Simulation summary

compound, symmetry, system, theory, remark, result, experiment
Sc3As2S, "P-3m1, no. 164", -, HSE, -, lowest optical phonon at the zone centre (negative if imaginary) 119.8 cm⁻¹, -
AuPdZr4, "Cmmm, no. 65", -, EAM (force field), -, volume 22 Å³/atom, -
monoclinic cobalt diarsenide, -, under uniaxial strain of -0.5% in the [010] direction, PET-OMat-S (machine-learned potential), -, volume 16 Å³/atom, unstrained CoAs2 (P21/c): volume 15.42 Å³/atom (diffraction)
AlMg2B6, "R-3m, no. 166", -, RPA@r2SCAN, -, formation energy -0.2 eV/atom, -
rhombohedral alite (tricalcium silicate), -, under uniaxial strain of +1% in the [0001] direction, GGA-PBEsol, -, lowest optical phonon at the zone centre (negative if imaginary) 73.97 cm⁻¹; mean electronic relative permittivity 3.273; long-wavelength refractive index (mean over directions) 1.809; birefringence (extraordinary less ordinary index) 0.004, "unstrained Ca3SiO5 (hatrurite, R3m): refractive index 1.723 (at 589 nm, in the basal plane), size of the birefringence 0.006 (at 589 nm, approximate value, natural mineral)"
PtMo3Nb4, "Pmmm, no. 47", +1.5% (001) biaxial strain, GGA-PBEsol, -, lowest optical phonon at the zone centre (negative if imaginary) 83.46 cm⁻¹, -
RuCdF6, "R-3, no. 148", -, r²SCAN, -, formation energy -2.2 eV/atom, -
HfRb2F4Cl2, "C2/m, no. 12", -, HSE, without LO-TO splitting, highest zone-center phonon frequency 572 cm-1, -